Computed values

## Bi$_{3}$SbSe$_{2}$Te$_{4}$ (R3m), under uniaxial strain of -0.75% in the [1$\bar{1}$00] direction
PET-OMat-S+D3(BJ) (machine-learned potential) results
mean atomic volume: 31.4 Å3/atom

## Ga$_{3}$Al$_{2}$N$_{4}$P (Cm)
r²SCAN results
mean atomic volume: 12.4 Å3/atom

## Ta$_{6}$Cr$_{2}$FeCo$_{3}$ (Immm)
HSE results
mean atomic volume: 14.7 Å3/atom

## PtPd3Mn4 (I4/mmm), -1.2% uniaxial strain along [100]
SevenNet-0 (machine-learned potential) results
mean atomic volume: 15.2 Å3/atom

## Mg$_{2}$Ru$_{2}$P (P4/mbm)
r²SCAN results
mean atomic volume: 15.6 Å3/atom

## SnGe6Si (I-4)
GFN1-xTB (tight binding) results
mean atomic volume: 24.7 Å3/atom

## BaPb2SnTe4 (P2/m)
optPBE-vdW results
mean atomic volume: 37.6 Å3/atom

## 1T-PdSe$_{2}$ (P$\bar{3}$m1)
GGA-PBEsol results
mean atomic volume: 19.2 Å3/atom
experiment: PdSe2 (Pbca): volume = 21.20 Å³/atom (diffraction)

## BiSc2NaO6 (R3), under an applied pressure of 8 GPa
optPBE-vdW results
mean atomic volume: 12.4 Å3/atom

## Ni$_{2}$Sn (Pmmn)
GGA-PBEsol results
mean atomic volume: 13.9 Å3/atom

## Al4P2AsSb (P3m1)
LDA results
mean atomic volume: 22.8 Å3/atom

## SrBaMgPAs (Cmc2$_{1}$)
r²SCAN results
mean atomic volume: 29.7 Å3/atom

## Ta$_{3}$CN$_{2}$ (Amm2)
GGA-PBEsol results
mean atomic volume: 11.5 Å3/atom

## LuScN$_{2}$ (Cmmm)
HSE results
mean atomic volume: 12.4 Å3/atom

## AgInSe$_{2}$ (P3m1)
MACE-MPA-0 (machine-learned potential) results
mean atomic volume: 29.3 Å3/atom
experiment: AgInSe2 (I-42d): volume = 27.00 Å³/atom (diffraction)

## SrGaP (P3m1)
GGA-PBEsol results
mean atomic volume: 23.7 Å3/atom